First-principles data

With HSE06@PBE, we obtain for SiO2 (C2) (-2% biaxial strain in the (001) plane) a theoretical E_g of 7.57 eV. Experiment gives unstrained SiO2 (quartz, P3121) a band gap of 9.0 eV (approximate). Calculations on AsGaInP (Pmm2, no. 25) (-1% biaxial strain in the (100) plane) with PBE+D3(BJ) yield a theoretical E_g of 0.49 eV. With GGA-PBE, we obtain for AlGaN3Sc (I4mm, no. 107) (-1.5% uniaxial strain along [110]) a theoretical E_g of 0.81 eV. Calculations on LiNaNb2O6 (R3, no. 146) with HSE06@PBE yield a theoretical E_g of 5.08 eV. With GGA-PBEsol, we obtain for n = 3 Ruddlesden–Popper O10Sr4Ti3 (-1.6% uniaxial strain along [100]) a theoretical E_g of 1.83 eV. When O10Sr4Ti3 (I4/mmm) is measured, the band gap is 3.39 eV (film, 49.3 nm, in the basal plane, ellipsometry and reflectivity). With HSE06@PBE, we obtain for SrZrO3 (strontium zirconate) (Pnma, no. 62) (+0.75% biaxial strain in the (001) plane) a theoretical E_g of 5.71 eV. Calculations on zinc-blende indium phosphide with GW (G₀W₀@LDA) yield a theoretical E_g of 1.24 eV. As measured, it has a band gap of 1.35 eV (300 K). Calculations on AlAs2In3P2 (Pm, no. 6) with GGA-PBEsol yield a theoretical E_g of 0.46 eV.